GGA-PBE run on SiGe [C2/c] finished: a = 7.921 Å, cell parameter along the b axis = 7.919 Å, lattice constant c = 6.854 Å, crystal density = 3.810 g/cm3, mean nearest-neighbour distance = 2.397 Å, conventional-cell β = 125.2 deg
GGA-PBE run on Ag1 B4 Rh3 [Pmm2], under uniaxial strain of +1.5% in the [001] direction finished: V/N = 10.7 Å³/atom
GGA-PBE run on Mn1 Ru3 [R-3m] (remark: not the ground state; doubtful: it includes the strain energy of another functional's geometry) finished: formation energy = 0.43 eV atom⁻¹
LDA run on Hf1 Mo2 N3 [P-3m1] finished: density of electronic states g(E) within roughly 0.4 eV on either side of the Fermi level = 0.374 states/eV per atom
GGA-PBE run on open-framework Si (Si24) [Cmcm] finished: V/N = 21.9 Å³/atom; vs observed: Si (Fd-3m): volume = 20.02 Å³/atom (300 K, diffraction)
GFN1-xTB (tight binding) run on ordered Si0.5Sn0.5 [R-3m], (11-20)-plane biaxial strain: +2%, cell clamped out of plane (remark: without LO-TO splitting) finished: highest optical phonon frequency at Γ = 447 cm^-1
LAK run on Cr1 Mo2 N6 Ti3 [P-6], (0001) in-plane biaxial strain of +1.5% finished: magnetic moment per atom = 0.09 μB/atom
GGA-PBEsol run on Co3 Mn3 Sn2 [P-4m2], (001) in-plane biaxial strain of -1.6% finished: a = 3.665 Å, lattice constant c = 7.831 Å, crystal density = 9.141 g/cm3, mean nearest-neighbour distance = 2.592 Å, shortest Sn–neighbor distance in the first coordination shell = 2.592 Å, longest Sn bond length in the first coordination shell = 2.711 Å
GGA-PBEsol run on Cr3 Si1 [Fm-3m] (remark: without LO-TO splitting) finished: highest optical phonon frequency at Γ = 391 cm^-1
GGA-PBEsol run on LiYSeTe [P3m1] finished: polycrystalline shear modulus in the Voigt-Reuss-Hill approximation = 24.35 GPa, Young's modulus E in the Hill approximation = 60.65 GPa, elastic constant C11 = 85.40 GPa, elastic constant C12 = 27.05 GPa, elastic constant C13 = 15.48 GPa
SevenNet-0 (machine-learned potential) run on Bi1 O6 Pb2 Ta1 [Fm-3m] finished: V/N = 16.0 Å³/atom
GGA-PBEsol run on W2GeSiO8 [Cmmm] finished: density of electronic states g(E) within roughly 0.4 eV on either side of the Fermi level = 0.129 states/eV per atom
GGA-PBE run on Ba3 Cd2 Sb4 [C2/m], under uniaxial strain of -1% in the [010] direction finished: a = 18.17 Å, cell parameter along the b axis = 4.883 Å, lattice constant c = 7.863 Å, crystal density = 5.771 g/cm3, mean nearest-neighbour distance = 3.133 Å, shortest Ba–neighbor distance in the first coordination shell = 3.488 Å; vs observed: Ba3 Cd2 Sb4 (C2/m): a = 17.835, b = 4.867, c = 7.684 Å (120 K, X-ray diffraction, on the paper's own axes)
GLLB-SC run on ilmenite-type ZnTiO3 [R-3], +2.4% uniaxial strain along [11-20] finished: calculated band-gap energy = 5.03 eV; vs observed: unstrained ZnTiO3 (R-3): band gap = 3.1 eV
GGA-PBE run on Cd2 Pb1 S3 [Cc], P1-ordered finished: calculated band-gap energy = 1.92 eV
GGA-PBE run on As1 Bi4 Br1 O4 [C2/m] finished: a = 12.94 Å, cell parameter along the b axis = 3.937 Å, lattice constant c = 8.146 Å, crystal density = 8.701 g/cm3, mean nearest-neighbour distance = 2.453 Å, conventional-cell β = 104.1 deg
GW (G₀W₀@PBE) run on Au1 Cl1 I1 Na1 [Pmm2] finished: calculated band-gap energy = 1.81 eV
GGA-PBE run on O6 Pb2 Sn1 Zr1 [Fm-3m] finished: crystal density = 8.343 g/cm3, mean nearest-neighbour distance = 2.243 Å, a = 8.308 Å, mean Sn-site bond distance (CN = 6) = 2.067 Å
SCAN run on ordered Cd0.5Hg0.5S0.5Se0.5 [R3m], (0001) in-plane biaxial strain of -3% finished: E_strain = 14.58 meV atom⁻¹, average in-plane stress (tensile positive) = -2.838 GPa
revPBE run on O2 Sr1 [Cmcm] finished: formation energy = -1.98 eV atom⁻¹; vs observed: O2 Sr1 (I4/mmm): formation enthalpy = -153.6 kcal/mol (298 K)
GGA-PBE run on GeSiO4 [I-4], +0.75% biaxial strain in the (110) plane finished: V/N = 16.1 Å³/atom
GGA-PBEsol run on Ge3 Pd5 Ru1 [Amm2] finished: V/N = 14.7 Å³/atom
HSE06@PBE run on BiSbGa2Te6, sheet, +3% biaxial strain in its plane finished: calculated band-gap energy = 0.85 eV
BLYP run on wurtzite AlSb [P63mc] finished: elastic Debye temperature θD = 282.5 K; vs observed: AlSb (F-43m): Debye temperature = 292 K